Calculated properties

Calculations on B2NaO6Ta [Pmn21] with HSE06 yield a calculated least direct gap of 5.89 eV, a density of 3.91 g/cm³ and an energy above competing phases of 24 meV/atom. Calculations on Ba2S4SeV [P-1] with HSE06 yield a calculated least direct gap of 2.06 eV. Calculations on TlRaAlF6 [P4/nmm] with HSE06 yield a calculated least direct gap of 6.44 eV. Calculations on LiAlH4 [Cc] with HSE06 yield a calculated least direct gap of 6.96 eV. Calculations on F3HgTl [Pnma] with HSE06 yield a calculated least direct gap of 2.51 eV. With r2SCAN, we obtain for CuFe2LiTe4 [I-42m] a calculated least direct gap of 0.70 eV. With HSE06, we obtain for CuSe2Y [P2/m] a calculated least direct gap of 2.09 eV, a density of 5.50 g/cm³ and an energy above competing phases of -2 meV/atom. In experiments on CuSe2Y (trigonal, P-3), the density is 5.57 g/cm³ (X-ray). With HSE06, we obtain for wurtz-stannite CdGeLi2S4 a calculated least direct gap of 3.46 eV. Experimentally, it has a band gap of 3.15 eV.